First-principles data

Calculations on IrHf2NbO8 in Cmm2 (-1.2% uniaxial strain along [100]) with PET-OMat-S (machine-learned potential) yield a volume per atom of 12 A^3/atom.

Calculations on Zn4Fe4CO in Pmmm with PBEsol yield a volume per atom of 12 A^3/atom.

With Stillinger-Weber (force field), we obtain for ordered Cd$_{0.5}$Zn$_{0.5}$S in P6$_3$mc, No. 186 a volume per atom of 22 A^3/atom.

With PBE+D3(BJ), we obtain for BiSb$_3$Te$_6$ in R3m, No. 160 ((010) in-plane biaxial strain of +1.5%) a volume per atom of 33 A^3/atom.

Calculations on SrGeN$_2$ in P4/nmm, No. 129 with revTPSS yield a volume per atom of 14 A^3/atom.

With LDA, we obtain for ScGa2AlN4 in P-42m a volume per atom of 12 A^3/atom.

With PET-MAD-S 1.6 (machine-learned potential), we obtain for wurtzite aluminum nitride in P6$_3$mc, No. 186 (uniaxially strained by -1% along [11$\bar{2}$0]) a volume per atom of 10 A^3/atom. Experimentally, unstrained AlN (P63mc) has a volume of 10.43 Å³/atom (diffraction).

Calculations on zinc silicon nitride (ZnSiN$_2$) in P3m1, No. 156 with PET-OMat-S (machine-learned potential) yield a volume per atom of 11 A^3/atom.

Calculations on AuInSeTe in P3m1, No. 156 with PBEsol+D3(BJ) yield a volume per atom of 29 A^3/atom.

With PBEsol, we obtain for cesium sodium lanthanum chloride (Cs$_2$NaLaCl$_6$) in P4/mmm, No. 123 (P4/mmm ordering, 33% unlike pairs) a volume per atom of 34 A^3/atom.

With rev-vdW-DF2, we obtain for ferroelectric orthorhombic hafnium oxide (uniaxially strained by +0.8% along [010]) a volume per atom of 11 A^3/atom. In the lab, unstrained HfO2 (P21/c) shows a volume of 11.53 Å³/atom (diffraction).

With PBEsol, we obtain for ordered Ta$_{0.5}$Nb$_{0.5}$Ru in P4/mmm, No. 123 ((100) in-plane biaxial strain of -3%) a volume per atom of 15 A^3/atom.